Computed values

LiPd4SiI3 (space group P4/mmm)
functional: r2SCAN+rVV10
volume: 23 Å3/atom

K₃NbO₄ (space group P6₃mc)
functional: DFT-r2SCAN
volume: 22 Å3/atom

CsCl-type LuAu
functional: DFT-r2SCAN
volume: 22 Å3/atom
experiment: volume 21.35 Å³/atom (diffraction)

Au2HfIn (space group Fm-3m)
functional: DFT-r2SCAN
volume: 19 Å3/atom
experiment: volume 17.28 Å³/atom (diffraction)